VPtNi (Imm2) by GGA-PBEsol => ΔH_f -0.5 eV/atom
Sb2AlNP2 (No. 156) by LDA => D(E) averaged from about 0.2 eV below to about 0.2 eV above E_F 0.281 states/eV per atom
vanadium monoselenide (No. 63) by HSE06 => largest local spin magnetic moment μ_spin 2.369 Bohr magnetons
ordered Zr0.25Hf0.75Si (No. 25), at 9 GPa by GGA-PBE => maximum first-shell bond length around silicon 2.973 Å, (V − V_0)/V_0 -7.412 %
Pb2TiSnO6 (No. 107), at 6 GPa by GGA-PBE => unit-cell parameter a 5.660 Å, c 8.054 Å, density ρ 8.714 g/cm^3, average nearest-neighbor distance ⟨d_NN⟩ 2.086 Å, min. O–1NN distance 1.887 Å, maximum first-shell bond length around oxygen 2.054 Å
Hf2WTiO8 (No. 12), +0.8% biaxial strain in the (010) plane by PET-MAD-S 1.6 (machine-learned potential) => volume 12 Å3/atom
Pb2BiTaO6 (No. 123) by GGA-PBE => D(E) averaged from about 0.2 eV below to about 0.2 eV above E_F 0.164 states/eV per atom
Ag6AlSb (No. 25) by r²SCAN+rVV10 (remark: doubtful: it includes the strain energy of another functional's geometry) => ΔH_f 0.0 eV/atom
K2TaBiO6 (No. 123) by revTPSS => D(E) averaged from about 0.2 eV below to about 0.2 eV above E_F 0.246 states/eV per atom
thallium monoselenide (No. 140) by LDA => unit-cell parameter a 7.821 Å, c 6.888 Å, density ρ 8.934 g/cm^3, average nearest-neighbor distance ⟨d_NN⟩ 2.846 Å; vs experimental value: a = 8.04, c = 7.01 Å (TlSe type), density = 8.2 g/cm³ (tetragonal)
GeSc2Se2Te2 (No. 119) by PET-OMAD-S (machine-learned potential) => ΔH_f -1.0 eV/atom
AgCuS (Cmcm), +2.4% uniaxial strain along [100], other dimensions held by r²SCAN => average nearest-neighbor distance ⟨d_NN⟩ 2.332 Å, min. Cu–1NN distance 2.280 Å, maximum first-shell bond length around copper 2.315 Å
vacancy-ordered double perovskite cesium hexachlorotellurate by PBEsol+SOC => calculated VBM–CBM gap 2.5 eV; vs experimental value: optical gap = 2.51 eV (powder, optical absorption edge)
Mn2GaAl2Pb (P4mm), on the lattice of Mn2GaAl2Ge by GGA-PBE => D(E) averaged from about 0.2 eV below to about 0.2 eV above E_F 0.304 states/eV per atom, spin polarisation in the vicinity of the Fermi level -10.28 %, largest local spin magnetic moment μ_spin 1.963 Bohr magnetons
Mg2C2O3Te3 (C2) by PBE0@PBE => calculated E_g (direct) 2.644 eV
ordered ZnS0.5Se0.5 (No. 156), +3% biaxial strain in the (11-20) plane, other dimensions held by r²SCAN => average nearest-neighbor distance ⟨d_NN⟩ 2.415 Å, min. Se–1NN distance 2.460 Å, maximum first-shell bond length around selenium 2.520 Å
cuprite (copper(I) oxide), +3% uniaxial strain along [111] by GW (G0W0 from LDA) => calculated VBM–CBM gap 1.3 eV; vs experimental value: unstrained Cu2O (cuprite, Pn-3m): band gap = 2.17 eV
In4AlP4As (No. 8) by TPSS => calculated VBM–CBM gap 0.7 eV
MnFePdNi5 (No. 71), +2.4% biaxial strain in the (010) plane by GGA-PBEsol => D(E) averaged from about 0.2 eV below to about 0.2 eV above E_F 0.760 states/eV per atom, spin polarisation in the vicinity of the Fermi level -40.42 %, largest local spin magnetic moment μ_spin 3.263 Bohr magnetons, E(ε) − E(0) 15.56 meV atom⁻¹, direction-averaged in-plane stress σ_ip (positive for tension) 8.968 GPa
antiperovskite Fe3PdN by HSE03 => calculated VBM–CBM gap 0.0 eV
PdCoB (Fmmm) by LDA => D(E) averaged from about 0.2 eV below to about 0.2 eV above E_F 0.904 states/eV per atom, spin polarisation in the vicinity of the Fermi level -46.96 %, largest local spin magnetic moment μ_spin 0.932 Bohr magnetons
monoclinic HfO2 (P21/c) by GGA-PBE (remark: doubtful) => shortest interatomic distance involving Hf 2.045 Å
Sn2SSe (Pmm2), -1% uniaxial strain along [010] by GGA-PBE (remark: without LO-TO splitting) => highest optical phonon frequency at Γ 118 cm^-1
Zn4S3Te (Cm), at 8 GPa by HSE06@PBE => calculated E_g (direct) 1.999 eV